Computed values

1. Fe (space group No. 225), ε_biax = -0.8% in the (001) plane: PET-OMAD-S (machine-learned potential) strain energy 2.182 meV per atom, mean in-plane normal stress in the tension-positive convention -4.516 GPa
2. Cs2Au2I3Cl3 (space group Fmm2), +2.4% uniaxial strain along [001]: PET-OMAD-S+D3(BJ) (machine-learned potential) cell volume per atom 32.6 Å^3/atom
3. Ag₆GaSb (space group No. 25): GGA-PBEsol formation enthalpy -0.01 eV atom⁻¹
4. FePd (space group No. 221): r²SCAN+rVV10 (remark: not the ground state; doubtful: it includes the strain energy of another functional's geometry) formation enthalpy -0.01 eV atom⁻¹
5. SiC₇ (space group No. 215): GFN1-xTB (tight binding) cell volume per atom 7.0 Å^3/atom
6. ZrN (space group No. 194), -0.5% uniaxial strain parallel to [0001]: SevenNet-l3i5 (machine-learned potential) cell volume per atom 12.3 Å^3/atom; vs lab value: unstrained ZrN (Fm-3m): volume = 11.99 Å³/atom (diffraction)
7. wurtzite SiGe (space group No. 186), +2% uniaxial strain parallel to [11̄00]: GGA-PBE unit cell dimension a 3.999 Å, c 6.496 Å, density 3.764 g/cm3, ⟨dNN⟩ 2.427 Å, d_min(Si–first shell) 2.427 Å, maximum first-shell bond length around silicon 2.445 Å
8. MgSnO₂ (space group No. 129): MACE-MPA-0 (machine-learned potential) (remark: doubtful: it includes the strain energy of another functional's geometry) formation enthalpy -1.95 eV atom⁻¹
9. Bi₂AlFeO₆ (space group No. 146): GGA-PBEsol maximum spin magnetic moment on a single atom 3.882 μ_B
10. Ba₂LaRuO₆ (space group No. 2), +1% uniaxial strain parallel to [100]: GGA-PBEsol magnetization M 0.30 Bohr magnetons per atom
11. Ba₃MgP₂O (space group No. 123): GGA-PBE conduction-band effective mass 0.21 m_0
12. ZnSnO₂ (space group No. 99), under an applied pressure of 6 GPa: GGA-PBE theoretical bandgap energy 0.69 eV
13. GaInO₃ (space group No. 155), -1.5% uniaxial strain parallel to [0001]: MACE-MPA-0+D3(BJ) (machine-learned potential) cell volume per atom 11.3 Å^3/atom; vs lab value: unstrained GaInO3 (P63/mmc): volume = 11.42 Å³/atom (diffraction)
14. Au₅Sb (space group No. 155): LAK electronic density of states near the Fermi level (within about 0.2 eV) 0.260 states/eV per atom
15. LaYO3 (space group P3m1), -0.75% uniaxial strain along [0001]: GGA-PBEsol (remark: doubtful) mh* (harmonic average over directions) 1.128 m_0
16. LaNi₂Zn (space group No. 194): GGA-PBE magnetization M 0.00 Bohr magnetons per atom
17. FeBN₂ (space group No. 164), under an applied pressure of 4 GPa: DFT-LDA electronic density of states near the Fermi level (within about 0.2 eV) 0.456 states/eV per atom
18. CoCu (space group C2/m): GGA-PBEsol electronic density of states near the Fermi level (within about 0.2 eV) 0.827 states/eV per atom, mean Fermi speed 3.082 10⁵ m/s, spin polarization near the Fermi level -59.36 %, maximum spin magnetic moment on a single atom 1.540 μ_B
19. Mg₄CBr₄ (space group No. 139), under an applied pressure of 1.5 GPa: r2SCAN meta-GGA theoretical bandgap energy 1.57 eV
20. K3ClI2 (space group P-3m1), +1.2% biaxial strain in the (11-20) plane: GGA-PBEsol strain energy 0.798 meV per atom, mean in-plane normal stress in the tension-positive convention 0.272 GPa
21. Ge₂SiN₄ (space group No. 11), ε_biax = +1.5% in the (001) plane: DFT-LDA strain energy 6.365 meV per atom, mean in-plane normal stress in the tension-positive convention 5.894 GPa
22. GaAlN₂ (space group No. 160), R3m configuration, 50% heteroatomic pairs: GGA-PBE energy relative to the ordered Pm structure 0.953 meV per atom
23. Mg₃Zn₃SSe₅ (space group No. 8), ε_biax = +0.75% in the (001) plane: r2SCAN meta-GGA maximum first-shell bond length around zinc 2.519 Å, perpendicular strain ε⊥ along the (001) normal -0.531 %
24. LiAlI4 (space group P-4m2): PBE+D3 (remark: doubtful: it relaxed to a cell whose proportions differ from the given one's by over 8%) formation enthalpy -0.88 eV atom⁻¹